SrMoS3 [Pm-3m], pressurized to 3 GPa by HSE06 => volume per atom 20.5 Å3/atom
SnSi6C3Ge4 [Imm2] by PET-OMAD-S (machine-learned potential) => volume per atom 16.6 Å3/atom
YPo [R-3m] by PBEsol => volume per atom 30.6 Å3/atom; vs experiment: YPo (Fm-3m): volume 30.53 Å³/atom (diffraction)
BaSrNH [Cm], biaxially strained by +1% in the (010) plane by PBEsol => volume per atom 20.7 Å3/atom
FeAu2Ga [Fm-3m] by PBEsol (remark: not the ground state) => volume per atom 15.3 Å3/atom
C4H4Cl2 [P-1], pressurized to 6 GPa by HSE06+D3 => volume per atom 10.2 Å3/atom
CuScSeTe [R3m] by r2SCAN => volume per atom 27.1 Å3/atom
FePtPd3Ir3 [Pmm2], ↑↑ spin arrangement by LDA => volume per atom 13.8 Å3/atom